Computed values

1. delta-niobium(III) nitride, at 1.5 GPa: vdW-DF2 (remark: doubtful) density of electronic states g(E) within roughly 0.2 eV on either side of the Fermi level 0.520 states/eV per atom
2. Ca2ZrSnS6 (P21/c), +0.8% biaxial strain in the (001) plane: HSE06@PBE calculated Eg^dir 1.498 eV
3. B2 NiMn (Pm-3m), +1% uniaxial strain along [001]: hybrid DFT (HSE06) density of electronic states g(E) within roughly 0.2 eV on either side of the Fermi level 0.134 states/eV per atom, spin polarization P close to the Fermi level 100 %, largest local magnetic moment (spin contribution) 4.074 μB, energy difference ΔE with respect to the unstrained lattice 0.252 meV/atom, applied uniaxial stress (σ > 0 for tension) 1.054 GPa
4. MgHg5S3Te3 (P3m1): DFT (r2SCAN) incompressibility 46 GPa
5. NiPtCu6 (P4/mmm): DFT (r2SCAN) average volume per atom 11.9 A^3/atom
6. Cs2BeSi (Cmcm): PET-OMat-S (machine-learned potential) (remark: without LO-TO splitting) highest phonon wavenumber at q = 0 (without LO–TO splitting) 678 cm-1
7. TiCo4Al3 (I4/mmm), at 9 GPa: DFT (PBEsol) net magnetic moment μ 0.05 Bohr magnetons per atom
8. SrGaTaO5 (C2/c), +0.75% uniaxial strain along [010]: hybrid DFT (HSE06) unit-cell edge length a 6.945 Å, lattice parameter b 9.313 Å, lattice constant c 7.492 Å, D_calc 6.300 g/cm3, average nearest-neighbor distance 1.954 Å, minimum distance from Ga to its nearest neighbors 1.844 Å
9. Mo2Si (P-31m), -0.75% biaxial strain in the (0001) plane: DFT (PBEsol) density of electronic states g(E) within roughly 0.2 eV on either side of the Fermi level 0.458 states/eV per atom, energy difference ΔE with respect to the unstrained lattice 0.697 meV/atom, average in-plane normal stress (+ tensile, − compressive) -0.794 GPa
10. PbS2 (lead disulfide) (P21/c): r2SCAN+rVV10 mean Pb-site bond distance (CN = 4) 2.892 Å
11. Hf3PdNi2 (P4/mmm): DFT (PBEsol) average volume per atom 16.2 A^3/atom
12. C4H6N4O3Se2 (P-1), at 1 GPa: rVV10 calculated energy gap 2.86 eV
13. Pd (Fm-3m): MEAM (force field) elastic-constant Debye temperature TD 279.3 K [measured: Debye temperature 274 K (compiled low-temperature limit)]
14. MgNiAg4Si2S8 (Amm2): PET-OMat-S (machine-learned potential) heat of formation -0.47 eV per atom
15. B1 hafnium(III) nitride: revTPSS average volume per atom 11.5 A^3/atom [measured: volume 11.53 Å³/atom (diffraction)]
16. As2S2Se (R3m), -1% biaxial strain in the (0001) plane: HSE06+D3 out-of-plane strain normal to (0001) 0.801 %
17. Rh5NiAl6 (Cmmm): DFT (PBEsol) (remark: without LO-TO splitting) highest phonon wavenumber at q = 0 (without LO–TO splitting) 402 cm-1
18. Ba3Ag3Cd2InGe6 (F222): DFT (PBEsol) average volume per atom 23.2 A^3/atom
19. Au3AgIn3Sn2 (C2221): hybrid DFT (HSE06) average volume per atom 23.6 A^3/atom
20. MoPtTe4 (P-6m2): r2SCAN+rVV10 average volume per atom 26.0 A^3/atom
21. La4GePTe2 (Imma), Imma order with 62% unlike pairs: DFT (PBEsol) heat of formation -1.44 eV per atom
22. CoSn2 (cobalt distannide) (I4/mcm), -2.25% uniaxial strain along [001], other dimensions held: MACE-MPA-0 (machine-learned potential) energy difference ΔE with respect to the unstrained lattice 5.419 meV/atom, applied uniaxial stress (σ > 0 for tension) -4.288 GPa
23. Cu4AgAl5 (P4/mmm), -1.2% uniaxial strain along [110]: DFT (PBEsol) average volume per atom 13.6 A^3/atom
24. Nd2InNO3 (I4mm): DFT (PBEsol) heat of formation -2.12 eV per atom
25. LuCuP2 (P4/nmm): SevenNet-0 (machine-learned potential) lowest zone-centre optic mode frequency (negative when imaginary) -149.2 cm-1
26. VPtAl (P63/mmc), no spin: DFT (r2SCAN) density of electronic states g(E) within roughly 0.4 eV on either side of the Fermi level 1.028 states/eV per atom, energy relative to the ferromagnetically initialized configuration 167.7 meV per V atom
27. Nb2MoO6 (P3): PET-OMAD-S (machine-learned potential) maximum phonon frequency at Γ (simulation cell) 718.7 cm-1, energy difference ΔE with respect to the P-31m arrangement having 67% dissimilar-atom pairs -59.00 meV/atom
28. NiRu7 (P-6m2): DFT (r2SCAN) reflectance at 589 nm 70.50 %, refractive index n (λ = 589 nm) 4.833, k (589 nm) 5.613, refractive index n (λ = 193 nm) 0.766, k (193 nm) 2.665
29. ordered TiS1.5Te0.5 (P3m1): rVV10 density of electronic states g(E) within roughly 0.2 eV on either side of the Fermi level 0.400 states/eV per atom
30. MgZn2-type PuOs2, +2.25% shear strain between [1-100] and [11-20]: DFT (r2SCAN) density of electronic states g(E) within roughly 0.4 eV on either side of the Fermi level 1.273 states/eV per atom, spin polarization P close to the Fermi level 37.59 %, largest local magnetic moment (spin contribution) 4.563 μB
31. Ti5MoFe6 (Immm): SevenNet-l3i5 (machine-learned potential) lowest zone-centre optic mode frequency (negative when imaginary) 103.8 cm-1
32. SrLaSn4 (P2/m): DFT (PBEsol) heat of formation -0.54 eV per atom